Calculated properties

wurtzite AlN [P6<sub>3</sub>mc], under biaxial strain of +1.6% in the (10-10) plane by revPBE => calculated energy gap 4.08 eV [lab value: unstrained AlN (wurtzite, P63mc): band gap = 6.2 eV (298 K)]
LiCo<sub>6</sub>In<sub>3</sub>Sb<sub>3</sub> [P-6m2] by DFT-r2SCAN => calculated energy gap 0.00 eV
MoSTe, nanosheet, at the lattice parameters of HfSTe by DFT-HSE06 => calculated energy gap 0.00 eV
CoPdCu [P3m1] by DFT-r2SCAN => calculated energy gap 0.00 eV
Ta5TiC6 [C2/m], +2.4% biaxial strain in the (001) plane, other dimensions held by DFT-PBEsol => calculated energy gap 0.00 eV
HfZrW3Ti3Si8 [Pmm2] by DFT-PBE => calculated energy gap 0.00 eV
Y<sub>2</sub>Sc<sub>2</sub>AlInN<sub>6</sub> [P2/m] by DFT-HSE06 => calculated energy gap 1.84 eV
ordered MnS<sub>0.5</sub>Te<sub>0.5</sub> [P-6m2], applied [11-20]–[0001] shear of +3.6% by DFT (LDA) => calculated energy gap 0.00 eV
ordered Sn<sub>0.2</sub>Si<sub>0.8</sub>C [R3m], under biaxial strain of -1.2% in the (10-10) plane by DFT-PBE => calculated energy gap 1.00 eV
Ag<sub>2</sub>AlInTe<sub>4</sub> [I-4] by HSE06@PBE => calculated energy gap 1.39 eV
SnGe<sub>2</sub>S<sub>3</sub> [Cm] by HSE06@PBE => calculated energy gap 0.42 eV
MgZnHf<sub>2</sub>O<sub>6</sub> [R3], under biaxial strain of +0.5% in the (11-20) plane by DFT-PBEsol => calculated energy gap 4.16 eV
Zn<sub>7</sub>S<sub>4</sub>Se<sub>3</sub> [R3m], ordered R3m structure with 29% unlike-atom pairs by r²SCAN+D4 => calculated energy gap 2.06 eV
InGa<sub>2</sub>AlS<sub>6</sub> [R3] by HSE06@PBE => calculated energy gap 1.66 eV
orthorhombic SiS<sub>2</sub>, under biaxial strain of +2.4% in the (001) plane by GW (G0W0 from PBE) => calculated energy gap 4.56 eV
ZrTi3O8 [P-4m2], -2.4% biaxial strain in the (110) plane by GW (G0W0 from PBEsol) => calculated energy gap 3.60 eV
SrAl<sub>2</sub>ZrO<sub>6</sub> [R32], pressure: 12 GPa by PBE0@PBE => calculated energy gap 6.32 eV
CaTi<sub>2</sub>O<sub>4</sub> [Cmcm] by DFT-r2SCAN => calculated energy gap 0.00 eV
CdHg2Te3 [C2], +1.5% uniaxial strain along [100] by DFT-PBEsol => calculated energy gap 0.43 eV
Ta<sub>2</sub>TiC<sub>3</sub> [C2/m], uniaxial strain ε = -1.5% along [100] by DFT-PBEsol => calculated energy gap 0.00 eV
L21 Co<sub>2</sub>MnGa, uniaxial strain ε = +1.5% along [110] by DFT-PBE => calculated energy gap 0.00 eV [lab value: unstrained Co2MnGa (Fm-3m): band gap = 0 eV (a metal, no gap)]
Sn<sub>2</sub>WMoS<sub>8</sub> [Pmm2], under biaxial strain of -4.5% in the (100) plane by rev-vdW-DF2 => calculated energy gap 0.00 eV
LiScCoH<sub>5</sub> [P4/nmm], under biaxial strain of +3% in the (001) plane, other dimensions fixed by TPSS => calculated energy gap 0.22 eV
tetragonal CaTiO<sub>3</sub> by DFT-r2SCAN => calculated energy gap 2.74 eV [lab value: CaTiO3 (perovskite): band gap = 3.5 eV (approximate value)]
Mn<sub>3</sub>GaN [Pm-3m], under biaxial strain of +1.5% in the (001) plane, other dimensions fixed by DFT-PBE => calculated energy gap 0.00 eV
AuAlTi<sub>2</sub>O<sub>6</sub> [Pmm2] by DFT-PBEsol => calculated energy gap 1.35 eV
HfNbSi<sub>2</sub>C<sub>4</sub> [P3m1], uniaxial strain ε = +0.75% along [0001] by DFT (LDA) => calculated energy gap 0.00 eV
PbTe [P6<sub>3</sub>/mmc], under biaxial strain of -4.5% in the (0001) plane, other dimensions fixed by DFT-PBE => calculated energy gap 0.00 eV [lab value: unstrained PbTe (face-centred cubic): band gap = 0.29 eV]
SrPbZr<sub>2</sub>O<sub>6</sub> [Pmm2], under biaxial strain of +1.6% in the (010) plane, other dimensions fixed by DFT-HSE06 => calculated energy gap 4.67 eV
chalcopyrite AgGaSe<sub>2</sub> [I-42d] by DFT-r2SCAN => calculated energy gap 0.81 eV [lab value: band gap = 1.74 eV (chalcopyrite, direct)]
AlB<sub>3</sub>N<sub>4</sub> [Pmm2] by HSE06@PBE => calculated energy gap 4.07 eV
SnGe2Te3 [P1] by DFT-HSE06 => calculated energy gap 0.47 eV